crystal  space group  case  experiment  method  remark  atomic volume [Å³ per atom]
Zn5Tl2S8  I-4m2  -  -  r2SCAN meta-GGA  -  22
Pb3Ge2S3Se2  R3m  -  -  DFT (PBEsol)  -  24
Cu2STe  R3m  -  -  r2SCAN meta-GGA  -  21
moganite (SiO2)  -  +1.5% biaxial strain in the (010) plane  unstrained SiO2 (C2/c): volume 12.67 Å³/atom (298 K, diffraction)  SCAN+rVV10  -  13
Mo2RuIr5Al4  I4/mmm  +1.6% uniaxial strain along [100]  -  r2SCAN meta-GGA  -  14
Tl2HgSiSe4  I-42m  +3% biaxial strain in the (100) plane  -  DFT (PBEsol)  -  27
KNa2Sb  Fm-3m  -  -  HSE12  -  29
Sr2CaSnSe4  P2/m  -  -  PET-MAD-S 1.6 (machine-learned potential)  -  29
tetragonal AgInS2  -  -  volume 24.16 Å³/atom (diffraction)  r2SCAN+rVV10  -  24
Sr2CdBi2  Cmc2_1  -  -  WC  -  34
Ag2CdSnSeS3  Pm  -  -  PET-OMAD-S (machine-learned potential)  -  25
β-SrCN2  -  at 8 GPa  SrCN2 (R-3m) at ambient pressure: volume 17.12 Å³/atom (293 K, diffraction)  rev-vdW-DF2  -  16
LiIrSe2  P-3m1  -  -  r2SCAN meta-GGA  -  18
CuPt-ordered Ga2PAs  -  +0.5% biaxial strain in the (0001) plane  -  r2SCAN meta-GGA  -  22
InGa2BN4  R3m  -  -  DFT (PBEsol)  -  11
In3Bi3S2Se2Te5  Cm  -  -  r2SCAN+D3(BJ)  -  31
chalcostibite CuSbS2  Pnma  -1.6% uniaxial strain along [010]  unstrained CuSbS2 (Pnma): volume 20.69 Å³/atom (diffraction)  r2SCAN meta-GGA  -  21
In3N2P  P31m  -  -  PET-OMat-S (machine-learned potential)  -  19
GeSi3  P-4m2  -  -  r2SCAN-L  -  21
Mg4Nb2Pd3Au3  I4/mmm  -  -  HSE06 hybrid DFT  -  17
Rh2CuAl2  P3m1  -  -  HSE12s  -  15
PbSi5  C2/m  -1.2% biaxial strain in the (001) plane  -  DFT (PBEsol)  -  22
TaW3  P4/mmm  -  -  EAM (force field)  -  16
Ti3Fe2Zn  P4/mmm  at 7.5 GPa  -  r2SCAN meta-GGA  -  13
Hf4PdPt3Ge4  P-43m  -  -  DFT (PBEsol)  -  19
Nb4Ni4SiGe3  I4mm  -  -  r2SCAN meta-GGA  -  14
Cr3Si  Fm-3m  -  Cr3Si (Pm-3n): volume 11.81 Å³/atom (diffraction)  r2SCAN meta-GGA  doubtful  12
Sc2HfIr2  P-3m1  +2.25% uniaxial strain along [11-20]  -  vdW-DF3-opt2  -  20
WAl  Fd-3m  -  -  vdW-DF3-opt1  -  15
Nb5Sn  Cmmm  -  -  HSE06 hybrid DFT  -  18
SnGe  P-6m2  -1.5% uniaxial strain along [0001]  -  PET-OMat-S (machine-learned potential)  -  30
SrNiAuCd  R3m  -  -  r2SCAN meta-GGA  -  23